Al2C2Ca (No. 164) (P = 8 GPa) was studied in r2SCAN, where its cell volume per atom equals 12.3 A^3/atom.

TiSiC2 (R3m) (-1% biaxial strain in the (0001) plane) was studied in HSE06, where its cell volume per atom equals 11.4 A^3/atom.

CaCd2Sb2 (P-3m1) was studied in BEEF-vdW, where its cell volume per atom equals 30.3 A^3/atom. Measurements on CaCd2Sb2 (P-3m1) find a volume of 28.44 Å³/atom (diffraction).

Within PBEsol, PdZr2 (No. 140) is found to have a cell volume per atom of 19.5 A^3/atom. Experimentally, PdZr2 (I4/mmm) has a volume of 19.87 Å³/atom (diffraction).

Within PET-OMAD-S (machine-learned potential), orthorhombic ZnSiN2 (Pna21) is found to have a cell volume per atom of 10.3 A^3/atom.

Within PBEsol, AgInY6Zn4 (No. 139) is found to have a cell volume per atom of 22.7 A^3/atom.

Within r2SCAN, Mg6TiO8 (Fm-3m) is found to have a cell volume per atom of 10.0 A^3/atom.

Hg2Cd2S3Se (P3m1) was studied in PBEsol, where its cell volume per atom equals 25.9 A^3/atom.